Calculated properties

Formula & Space group & System & Method & Cell volume per atom [Å³ per atom] & measured \\
\hline
ordered Mg$_{0.25}$Zn$_{0.75}$O & No. 215 & - & MACE-MPA-0 (machine-learned potential) & 12.3 & - \\
K2SnGeCl6 & Pm & - & DFT (r2SCAN) & 30.1 & - \\
NbBiLi$_{2}$O$_{6}$ & No. 83 & - & DFT-PBEsol & 12.0 & - \\
GeSi2N4 & P21/m & +1% biaxial strain in the (010) plane & PET-OMat-S (machine-learned potential) & 11.5 & - \\
PdCoSi & No. 189 & ferromagnetic order & DFT-PBEsol & 12.2 & - \\
Sn$_{3}$ScSi$_{4}$ & No. 221 & - & MACE-MPA-0 (machine-learned potential) & 21.9 & - \\
zinc-blende cadmium sulfide & - & +2% uniaxial strain parallel to [111] & SevenNet-l3i5 (machine-learned potential) & 26.4 & unstrained CdS (F-43m): volume = 24.81 Å³/atom (diffraction) \\
HfSiN$_{2}$O & No. 4 & - & DFT-PBE & 15.8 & - \\